DFT results

- Na2SiSeO6 (space group R3), +2.25% biaxial strain in the (11-20) plane: r2SCAN0 volume 10.6 A^3/atom
- monoclinic Zn₆S₅O (space group Pm, #6): SOGGA volume 17.7 A^3/atom
- pyrite-type silicon(IV) oxide: MS-PBEl volume 7.4 A^3/atom; vs observed: SiO2 (P3221): volume 13.03 Å³/atom (diffraction)
- hexagonal BaZnCO₃F₂ (space group P6₃/m, #176): r2SCAN+D4 volume 12.4 A^3/atom; vs observed: volume 12.56 Å³/atom (diffraction)